WC run on Fe2As in P4/nmm finished: magnetization M = 1.06 μB per atom
PBEsol run on Hf3Ta3BC5 in Cm, +0.8% biaxial strain in the (001) plane finished: maximum first-shell bond length around carbon = 2.322 Å, relative change in the (001) interplanar spacing = -0.474 %
LDA run on Mn6AgZnN2 in P4/mmm finished: atomic volume = 10.5 Å³/atom
r²SCAN run on TiHf2NbO8 in P2, -1.5% uniaxial strain along [010] finished: max. atomic spin moment ms = 0.525 μ_B
AM05 run on Mg2SSe in P-4m2 finished: single-crystal elastic constant C33 = 65.93 GPa, single-crystal elastic constant C44 = 27.09 GPa, Poisson's ratio νH in the Hill approximation = 0.338, vL (polycrystal) = 5.392 km/s, transverse wave speed cT in a polycrystalline solid = 2.664 km/s, Debye characteristic temperature from elastic data = 304.7 K
PBE run on HfC in Fm-3m, on the lattice of NbC (remark: doubtful) finished: incompressibility = 363 GPa; vs observed: unstrained HfC (rock salt, Fm-3m): bulk modulus 243 GPa (single crystal, from measured single-crystal elastic constants)
PBEsol+SOC run on LiNi2Sn in Fm-3m, +1% biaxial strain in the (110) plane finished: calculated VBM–CBM gap = 0.00 eV
PBEsol+U run on SnSiO4 in F-43m finished: Poisson's ratio νH in the Hill approximation = 0.406, vL (polycrystal) = 7.318 km/s, transverse wave speed cT in a polycrystalline solid = 2.917 km/s, Debye characteristic temperature from elastic data = 349.2 K
PET-OMAD-S (machine-learned potential) run on Al4P2NSb in Pmm2 finished: atomic volume = 18.8 Å³/atom
PBE+D3(BJ) run on As2S3 in R-3m finished: atomic volume = 19.8 Å³/atom; vs observed: As2S3 (P21/c): volume 23.14 Å³/atom (diffraction)
r²SCAN run on AlB2-type ScB2 in P6/mmm finished: atomic volume = 10.1 Å³/atom; vs observed: volume 10.08 Å³/atom (diffraction)
PET-OMat-S (machine-learned potential) run on Ba2AlTaO6 in P4/mmm, -1% biaxial strain in the (100) plane finished: atomic volume = 13.1 Å³/atom
revPBE run on FePtNi6 in Pmm2, +2% biaxial strain in the (010) plane finished: D(E) averaged from about 0.2 eV below to about 0.2 eV above EF = 1.275 states/eV per atom, spin polarisation of the electronic states near the Fermi level = -71.28 %, max. atomic spin moment ms = 2.963 μ_B
PET-OMat-S (machine-learned potential) run on InGa3Sb4 in R3m finished: atomic volume = 31.6 Å³/atom
r²SCAN run on Hf3TiAl2C2 in P-3m1 finished: atomic volume = 15.9 Å³/atom
r2SCAN+rVV10 run on Cu4Zn4AsP3 in P-43m, -1.5% biaxial strain in the (001) plane finished: atomic volume = 15.0 Å³/atom
PBEsol run on Ge3S2Se4, sheet (remark: doubtful) finished: WF = 5.53 eV
PBEsol run on CoRuAl2 in P4/mmm, +1.5% uniaxial strain along [001] (remark: without LO-TO splitting) finished: highest Γ-point phonon frequency = 375 cm^-1
PBE run on AgCu2Sn in P4/mmm finished: D_calc = 9.030 g/cm3, mean distance to the closest neighbouring atom = 2.789 Å, unit-cell edge length a = 4.228 Å, unit cell dimension c = 3.638 Å, ⟨dNN⟩ (Sn site, 12-fold coordination) = 2.856 Å
PBEsol run on InGa2Sb2As in Imm2 finished: incompressibility = 53 GPa
r²SCAN run on Mg5Cd2O7 in C2/m, -3% biaxial strain in the (001) plane finished: calculated minimum direct band gap = 3.348 eV
PBE run on K3NaCr2O8 in P-3m1 finished: lowest ω_opt(Γ) (< 0 if imaginary) = 29.11 cm^-1
r²SCAN run on AlNi in P4/mmm, on the lattice of AlCu finished: D(E) averaged from about 0.2 eV below to about 0.2 eV above EF = 0.491 states/eV per atom, mean Fermi speed = 6.417 10⁵ m/s, VRH shear modulus G = 55.16 GPa, isotropic Young's modulus in the Voigt–Reuss–Hill (VRH) scheme = 141.8 GPa, single-crystal elastic constant C11 = 182.1 GPa, single-crystal elastic constant C12 = 69.53 GPa; vs observed: unstrained AlNi (B2, Pm-3m): shear modulus 71.5 GPa (298 K), Young's modulus 206 GPa
rSCAN run on CaZrPd2Pb in Cmmm, at 2 GPa finished: calculated VBM–CBM gap = 0.00 eV